Calculated properties

Pd3Nb2S8 in Pbam / PET-OMat-S (machine-learned potential) / lowest optical phonon at the zone centre (negative if imaginary) 27.29 cm⁻¹
Ba$_4$Ti$_2$PtO$_{10}$ in Cmce / DFT-r2SCAN (remark: doubtful) / hole mass (harmonic mean over directions) 2.550 m_e
CdI2-type hafnium disulphide, -1.5% equibiaxial strain in (0001) / PBE+D3(BJ) (remark: without LO-TO splitting) / top optical phonon 342 cm⁻¹ [experiment: unstrained HfS2 (1T, P-3m1): highest zone-centre phonon 337.4 cm⁻¹ (single crystal, 300 K, Raman scattering)]
ordered AlP$_{0.6}$As$_{0.4}$ in I$\bar{4}$m2 / PET-MAD-S 1.6 (machine-learned potential) / shear modulus (Hill average) 44.28 GPa / Young's modulus (Hill average) 110.7 GPa / elastic constant C11 141.4 GPa / elastic constant C12 26.07 GPa / elastic constant C13 54.27 GPa / elastic constant C33 113.5 GPa
ZrPtP$_2$F$_2$ in Pm / SevenNet-l3i5+D3(BJ) (machine-learned potential) (remark: doubtful: it relaxed to a cell whose proportions differ from the given one's by over 8%) / lowest optical phonon at the zone centre (negative if imaginary) 83.00 cm⁻¹
Pb3ZrHf2O9 in P4/mmm / HSE06@PBE / computed band gap 3.50 eV
RbSn2N3O12 in R-3 / DFT-PBEsol / mean electron mass 1.22 electron masses
ordered In$_{0.6}$Ga$_{0.4}$Sb in R3m / DFT-PBEsol / volume 32.2 Å³ per atom
HfReS$_2$Se$_2$, 2D sheet / DFT-r2SCAN / computed band gap 0.00 eV
ordered CuIn$_{0.5}$Ga$_{0.5}$O$_2$ in P$\bar{3}$m1 / DFT-PBE / shear modulus (Hill average) 42.11 GPa / Young's modulus (Hill average) 114.2 GPa / elastic constant C11 173.0 GPa / elastic constant C12 78.14 GPa / elastic constant C13 98.87 GPa
InGa2P3 in I-4m2 / DFT-r2SCAN / static permittivity 12.0
RhAl (rhodium aluminide) in R$\bar{3}$m / DFT-PBE / longitudinal speed of sound in a polycrystal 5.855 km/s / transverse speed of sound in a polycrystal 2.974 km/s / elastic Debye temperature 409.3 K